Compound; Symmetry; Case; expt.; Method; Volume per atom [Å³ per atom]
MgZn5S4Se2; #156; pressure: 1 GPa; -; DFT-PBEsol; 20.5
hydrogen bromide (HBr); #107; -; HBr (Cmc21): volume = 23.36 Å³/atom (diffraction); rev-vdW-DF2; 24.1
ScZrP2; R-3m; -; -; SG4; 17.9
WNi5Al4; #123; -; -; DFT-PBEsol; 11.9
Ba2SnTiO6; Fm-3m; -4.5% uniaxial strain along [110]; -; PET-MAD-S 1.6 (machine-learned potential); 13.1
PdIn5; P4/mmm; -1.5% uniaxial strain along [110]; -; DFT (LDA); 23.9
SrPdSn2; #63; -; -; DFT-PBEsol; 25.6
In2CrTeO8; #65; -; -; DFT-r2SCAN; 11.8